r²SCAN+rVV10 predicts that NaSrBi (P-62m) has a density of 5.36 g/cm³, an energy above competing phases of -82 meV/atom and a cohesive energy of 2.79 eV/atom.
DFT (r2SCAN) predicts that Al1 O6 P1 Si1 (P1) has a volume of 12.8 Å³/atom.
hybrid DFT (HSE06) gives RbZrAsS (R3m) a formation energy of -1.27 eV/atom.
r²SCAN+U gives Cs9 F24 Mn5 (Pmmm) (remark: the magnetic order is undecided) a magnetic moment of 0.11 μB/atom.
DFT (r2SCAN) gives Mg1 N2 Sr1 Zn1 (P3m1) a formation energy of -0.68 eV/atom.
HSEsol gives Cu2 Mg2 S1 Se2 (P3m1) a magnetic moment of 0.00 μB/atom.
DFT (r2SCAN) predicts that Li2NiCoO4 (Imma) (remark: the magnetic order is undecided) has a largest atomic moment of 0.93 μB, a magnetisation of 0.18 T, a size of the spin polarisation at Fermi level of 100 % and a lead of parallel spins over the best other order of 2.4 meV per magnetic atom.
rev-vdW-DF2 predicts that Br2 N1 Zr2 (P-3m1) has a density of 6.05 g/cm³, an energy above competing phases of 4 meV/atom and a states at Fermi level of 0.28 per eV per atom.
r²SCAN+U predicts that Cs2 Ni1 O3 (P-1) has a largest atomic moment of 1.13 μB, a magnetisation of 0.00 T and a lead of parallel spins over the best other order of -1 meV per magnetic atom.
DFT (r2SCAN) gives Cs1 Ga2 K1 Tl1 (I4/mmm) a bulk modulus of 18 GPa.
r²SCAN+U+rVV10 predicts that Cl6 Fe1 Hf1 (P-31c) has a volume of 24.8 Å³/atom. When it is measured, the volume is 25.10 Å³/atom (diffraction).
r²SCAN+D4 predicts that Br1 I1 Pt1 (P3m1) has a magnetic moment of 0.00 μB/atom.
DFT (PBE) predicts that Fe1 Mo1 O7 V1 (Cc) has a formation energy of -1.86 eV/atom.
r²SCAN+U, fully quasi-harmonic gives Fe4 K2 O7 (P-31m) a mean linear thermal expansion at 300 K in the full quasi-harmonic approximation by r2SCAN+U of 9.7 10⁻⁶/K.
hybrid DFT (HSE06) predicts that F4 Li2 Mg1 (Imma) has a calculated least direct gap of 9.89 eV.
r²SCAN+rVV10 predicts that ReH3CO3 (Pmn2_1) has a magnetic moment of 0.00 μB/atom.
DFT (r2SCAN) predicts that Be2 P2 Ti1 (P6_3/mmc) has a formation energy of -0.58 eV/atom.
r²SCAN+U predicts that Cr2 O5 V1 (Cc) has a largest atomic moment of 2.44 μB and a lead of parallel spins over the best other order of 2.2 meV per magnetic atom.
DFT (r2SCAN) gives Cs2V2O5 (C2/m) a volume of 17.4 Å³/atom.
r²SCAN+rVV10 gives Ga2 Mn1 (C2/m) a largest atomic moment of 3.40 μB, a magnetisation of 0.00 T, a size of the spin polarisation at Fermi level of 0.0 % and a lead of parallel spins over the best other order of -98.9 meV per magnetic atom.
r²SCAN+D3 gives EuCl2·2H2O (C2/m) a calculated band gap of 0.95 eV.
DFT (r2SCAN) predicts that Ca1 Nb3 O6 (P-62m) has a volume of 13.5 Å³/atom.
DFT (PBEsol) gives Y3Np2Au2In4 (Pbam) a formation energy of -0.36 eV/atom.
DFT (PBE) gives In3 La2 Sn3 (Pmmm) a calculated band gap of 0.00 eV.